hexagonal Sc3In in P63/mmc by BLYP -> volume per atom 23.9 Å³ per atom; vs measured: volume = 23.13 Å³/atom (diffraction)
Bi7F11O5 in C2, based on the r2SCAN crystal structure by r2SCAN0 (remark: it relaxed far from the starting structure) -> calculated bandgap 6.37 eV; vs measured: band gap = 4.05 eV (UV-vis diffuse reflectance)
RhAs3 in Im-3 by PET-OMAD, Reuss's bound at 300 K, on a structure that the potential relaxed and DFT didn't -> B0 114 GPa; vs measured: bulk modulus = 130 GPa (skutterudite)
L21 Co2MnSi by DFT-r2SCAN -> a-axis length 5.582 Å; vs measured: a = 5.654 Å
EuGeLi2S4 in I-42m by DFT-PBE -> volume per atom 20.8 Å³ per atom
V2CAs in P63/mmc by MS2 -> site-resolved spin magnetic moment of V 0.00 Bohr magnetons
olivine-type GeMg2Se4, based on the r2SCAN crystal structure by G₀W₀@PBE -> calculated bandgap 2.78 eV; vs measured: band gap = 2.02 eV (orthorhombic, single crystal)
palmierite-type Ba3O8V2 by DFT-r2SCAN -> volume per atom 16.1 Å³ per atom; vs measured: volume = 15.79 Å³/atom (diffraction)
CsCl-type TlI in Pm-3m by DFT (LDA) -> volume per atom 33.5 Å³ per atom; vs measured: volume = 36.99 Å³/atom (diffraction)
Cs2HgS8Sn3 in P212121 by RPBE (remark: it relaxed far from the starting structure) -> a-axis length 8.084 Å, b-axis lattice constant 14.639 Å, c-axis length 18.713 Å; vs measured: a = 7.667, b = 12.341, c = 17.901 Å (293 K, diffraction, on the paper's own axes)
monazite CeO4P by BLYP -> calculated bandgap 0.32 eV
δ3-MoN by revPBE+D3 -> isotropic shear modulus 234 GPa, isotropic Young's modulus 577 GPa, Poisson's ratio of a randomly oriented polycrystal 0.235, elastic constant C11 577 GPa, elastic constant C12 206 GPa, elastic constant C13 237 GPa; vs measured: shear modulus = 190 GPa (ultrasonic sound velocities)
Ga3Rh in P42/mnm by revTPSS -> volume per atom 17.0 Å³ per atom; vs measured: Ga3Rh (Cmc21): volume = 15.56 Å³/atom (diffraction)
B3Ca4O10Pr in Cm by revPBE -> formation energy from the elements -2.82 eV atom⁻¹
tetragonal Na3S4Sb by vdW-DF2 -> a-axis length 7.283 Å, c-axis length 7.551 Å; vs measured: a = 7.163, c = 7.295 Å (tetragonal, synchrotron powder XRD)
CaO5Te2 in P21/c by DFT-PBEsol -> static dielectric constant ε0 13.2; vs measured: CaO5Te2 (phase not stated): static permittivity = 19.3 (ceramic, at 10 GHz)
α-MnO4S by BEEF-vdW (remark: in its own antiferromagnetic order) -> net magnetic moment μ 0.00 Bohr magnetons per atom
SrGe2 in P-3m1 by DFT-PBE -> a-axis length 4.172 Å, c-axis length 5.176 Å; vs measured: a = 4.104, c = 5.165 Å (diffraction)
cubic ILi by B3LYP -> calculated Eg^dir 5.56 eV; vs measured: band gap = 6.1 eV (NaCl structure)
Ba2O15P5Rb in Pc by vdW-DF-cx -> calculated bandgap 5.40 eV
B2S3-I by r2SCAN+rVV10 -> cohesive energy per atom 4.85 eV atom⁻¹; vs measured: B2S3 (phase not stated): cohesive energy = 4.4 eV per atom (heats of formation)
Cl4OW in I4 by BLYP (remark: the highest of several in any direction) -> νLO(Γ) 866 cm^-1
monoclinic GeP, at the r2SCAN+rVV10 geometry by DD-r2SCANH with spin-orbit coupling -> calculated bandgap 1.11 eV; vs measured: band gap = 0.9 eV
CdI6Tl4 in P4/mnc by DFT-PBEsol -> a-axis length 9.001 Å, c-axis length 9.605 Å; vs measured: a = 9.231, c = 9.595 Å (293 K, diffraction)
Ga2O4Zn spinel by DFT-r2SCAN -> volume per atom 10.3 Å³ per atom
spinel ZnCr2S4 in Fd-3m by PBE0 -> a-axis length 10.009 Å; vs measured: a = 9.986 Å (spinel)
ZrW2O8 in P213, on the r2SCAN structure by r2SCAN with its own U and V -> calculated bandgap 4.94 eV; vs measured: band gap = 4.0 eV
haydeeite (Cl2Cu3H6MgO6) by revTPSS -> site-resolved spin magnetic moment of Cu 0.67 Bohr magnetons
zinc-blende BN by r2SCAN+rVV10 -> static dielectric constant ε0 6.9; vs measured: static permittivity = 7.1 (cubic, 300 K, IR reflectivity)
zircon (O4SiZr) by BLYP -> a-axis length 6.724 Å, c-axis length 6.070 Å; vs measured: a = 6.606, c = 5.977 Å (zircon, tetragonal)
marcasite-type CrSb2 by revPBE+D3 (remark: D3 may have made this false) -> formation energy from the elements -0.15 eV atom⁻¹
3R-ZrCl2 in R3m by DFT-r2SCAN -> formation energy from the elements -1.96 eV atom⁻¹; vs measured: ZrCl2 (phase not stated): formation enthalpy = -502 kJ/mol (298.15 K)